Crystal & Symmetry & Theory & Calculated band gap [eV] & expt. \\
\hline
S2Br2 & Aea2 & rev-vdW-DF2 & 1.61 & - \\
Rb2PtCl4F2 & I4/mmm & r2SCAN+rVV10 & 2.09 & - \\
SbTe4SI3 & P21/m & HSE06 & 1.29 & - \\
CuPtO2 & Pmmm & r2SCAN & 0.00 & - \\
K3InBr3Cl & Pm-3m & HSE06 & 2.53 & - \\
Cs2CaVCl6 & Fm-3m & PBE & 1.36 & - \\
LiBC2 & C2 & r2SCAN & 0.00 & - \\
NaBeAs & P213 & HSE06 & 1.97 & - \\
Ra2BaWO6 & Fm-3m & HSE06 & 4.11 & - \\
Ra2BiO3I & R-3 & HSE06 & 4.61 & - \\
GaSe & C2/m & HSE06+D3 & 2.31 & GaSe (hexagonal layered, P-6m2): band gap 2.01 eV (300 K, photoluminescence) \\
Ca2CoTaO6 & P21/c & PBE & 0.80 & - \\
PdSi2S5 & Amm2 & HSE06 & 2.37 & - \\
Cs3TlF4 & I4/mmm & HSE06 & 5.50 & - \\
PbGe10Te6 & R-3m & r2SCAN+rVV10 & 0.00 & - \\
TiCrAl6 & P4/mmm & r2SCAN & 0.00 & - \\
EuPb3 & Pm-3m & r2SCAN & 0.00 & - \\
Li2C2O4 & P21/c & HSE06 & 5.05 & - \\
AcTh2PS4 & P212121 & r2SCAN+rVV10 & 1.02 & - \\
Ti4RuB2 & Cmmm & r2SCAN & 0.00 & - \\
Cs2BaSnF6 & R3 & HSE06 & 5.40 & - \\
ZrS2 & P63mc & r2SCAN+rVV10 & 1.28 & ZrS2 (P-3m1): band gap 1.68 eV (n-type) \\
EuRhPt & Imma & r2SCAN & 0.00 & - \\
SrAc2S4 & Cc & r2SCAN & 2.86 & - \\